First-principles data

Task: estimate the DFT-HSE06 result for Cs3Li3As2 [R-3m].
Answer: volume 34.3 Å³ per atom

Experimentally, ZnSnAs2 (I-42d) has a volume of 25.04 Å³/atom (diffraction).
Task: estimate the DFT (LDA) result for tetragonal zinc tin arsenide [P-4m2, No. 115].
Answer: volume 24.3 Å³ per atom

Q: What does DFT-HSE06 give for cubic TiMnRhGe [F-43m, No. 216] (biaxially strained by -1.6% in the (001) plane)?
A: The volume is 12.8 Å³ per atom.

When InBi (P4/nmm) is measured, the volume is 29.88 Å³/atom (diffraction).
Q: What does WC give for zinc blende indium bismuthide?
A: The volume is 38.5 Å³ per atom.

Q: What does SOGGA give for TiTa7 [P4/mmm]?
A: The volume is 17.4 Å³ per atom.

Q: What does PET-OMAD-S (machine-learned potential) give for orthorhombic Sc6AlN7 [Immm, No. 71] (biaxially strained by +1.6% in the (001) plane)?
A: The volume is 11.0 Å³ per atom.

Task: estimate the DFT-PBEsol result for rhombohedral MgCd5ZnTe7 [R3m, No. 160].
Answer: volume 33.1 Å³ per atom

In the lab, unstrained ZnSnF6 (R-3) shows a volume of 13.55 Å³/atom (diffraction).
Q: What does DFT-r2SCAN give for rhombohedral zinc hexafluorostannate [R-3, No. 148] (biaxially strained by -1.5% in the (0001) plane)?
A: The volume is 13.0 Å³ per atom.

Task: estimate the r2SCAN+SOC result for tetragonal Y2BiO2 [I4/mmm, No. 139] (uniaxial strain ∥ [100]: +3%).
Answer: volume 20.3 Å³ per atom

Measurements on Ag3In (Pm-3m) find a volume of 17.79 Å³/atom (diffraction).
Task: estimate the DFT-r2SCAN result for orthorhombic Ag3In [Pmm2, No. 25].
Answer: volume 18.5 Å³ per atom

Q: What does r2SCAN+D4 give for monoclinic tellurium disulfide [C2, No. 5]?
A: The volume is 27.5 Å³ per atom.

Q: What does r2SCAN+rVV10 give for H2Pb2Se2BrCl [Cm]?
A: The volume is 24.9 Å³ per atom.

Measurements on CdO (Fm-3m) find a volume of 12.95 Å³/atom (diffraction).
Q: What does DFT-PBEsol give for monteponite (cadmium oxide)?
A: The volume is 12.9 Å³ per atom.

Q: What does DFT-PBEsol give for CsMgAgTe2 [I-4m2]?
A: The volume is 32.2 Å³ per atom.

Task: estimate the DFT-r2SCAN result for trigonal Ge11C [P3m1, No. 156].
Answer: volume 21.0 Å³ per atom

In the lab, PdCu3 (Pm-3m) at ambient pressure shows a volume of 12.56 Å³/atom (diffraction).
Task: estimate the rMS-RPBEl result for L12 PdCu3 [Pm-3m] (at 3 GPa).
Answer: volume 12.2 Å³ per atom

Q: What does DFT-HSE06 give for trigonal SbAl3As4 [P3m1, No. 156]?
A: The volume is 25.4 Å³ per atom.

Q: What does DFT-PBEsol give for tetragonal Ca3SnSe4 [P4/mmm, No. 123] (biaxially strained by -1.6% in the (001) plane)?
A: The volume is 25.0 Å³ per atom.

Task: estimate the DFT-r2SCAN result for tetragonal EuCoGe3 [I4mm, No. 107].
Answer: volume 18.1 Å³ per atom

Experimentally, unstrained Ag3Sn (Pmmn) has a volume of 18.49 Å³/atom (diffraction).
Task: estimate the DFT-r2SCAN result for ε-Ag3Sn [Pmmn, No. 59] (biaxially strained by +2% in the (001) plane).
Answer: volume 19.2 Å³ per atom

Q: What does PBEsol+D3 give for zinc-blende MgSe [F-43m]?
A: The volume is 26.0 Å³ per atom.

Q: What does TM give for tetragonal K2TlTaSe4 [I-42m, No. 121]?
A: The volume is 30.5 Å³ per atom.

Q: What does rVV10 give for Hf3SSe2Te3 [P3m1] (-1.5% biaxial strain in the (0001) plane)?
A: The volume is 27.3 Å³ per atom.

Q: What does DFT-HSE06 give for Ga4GeSb2Se [I-42m]?
A: The volume is 26.5 Å³ per atom.